DFT results

With HSE06, we obtain for the (001) facet of CuZr8 [I4/mmm] (6.3-Å-thick slab) a work function of 3.65 eV.
With r2SCAN, we obtain for NiSi [Pmmn] a lattice constant a of 2.957 Å, a lattice constant b of 3.277 Å, a lattice constant c of 4.670 Å, a density of 6.368 g/cm³, a mean distance to the nearest neighbour of 2.334 Å and a mean distance from Ni to its 10 nearest neighbours of 2.476 Å. In the lab, it shows a = 3.027 Å (powder XRD, on the paper's own axes). In the lab, NiSi (Pnma) shows a density of 5.99 g/cm³.
With LDA, we obtain for a freestanding sheet of Mo2WSSe5 [Cm] (1-layer slab) a hole mass (harmonic mean over directions) of 0.558 m_e.
Calculations on Al_Si in Fe2Si [P-3m1] (sublattice concentration 1/12) with HSE06 yield a density of states within about 0.4 eV of the Fermi level of 0.369 states/eV per atom, a spin polarisation near the Fermi level of -31.02 %, a net spin moment of the cell of 53.59 μB and a largest spin moment on one atom of 2.962 μB.
Calculations on Pt_Al in AlTi2N [P6_3/mmc] (with 12.5% platinum) with PBEsol yield a density of states within about 0.4 eV of the Fermi level of 0.448 states/eV per atom.
With HSE06, we obtain for the (100) surface of SrCu2As2 [P4/nmm] (10.6 Å film) a density of states within about 0.2 eV of the Fermi level of 0.255 states/eV per atom.
With SOGGA, we obtain for a neutral F vacancy (site 1 of 6) in a sheet of CaSb2F12 (30-atom cell) (remark: doubtful) an ionization energy of 7.79 eV.
Calculations on the (100) facet of Ba4SbI5 [C2/m] (10.1-Å-thick slab) with LDA (remark: doubtful: it includes the strain energy of another functional's geometry) yield a surface energy of 0.15 J/m².
With r2SCAN, we obtain for Ru_Ta in TaZrN3 [Pnma] (sublattice concentration 1/8) a lattice constant a of 5.710 Å, a lattice constant b of 3.086 Å, a lattice constant c of 12.08 Å, a mean distance from the doped site to its 7 nearest neighbours of 2.154 Å and a change in volume per atom of -0.765 %.
With TM, we obtain for Ba4C4BrCl [C2] a formation energy of -0.88 eV per atom.
Calculations on Ga_Ni in L12 Ni3Pt [Pm-3m] (sublattice concentration 1/24) with r2SCAN (remark: doubtful) yield a net spin moment of the cell of 21.36 μB.
Calculations on O_i^{0} in Sc4TeSe3 [Pmmm] (32-atom simulation cell, with respect to the elemental phases) with r2SCAN yield a formation energy of -4.28 eV.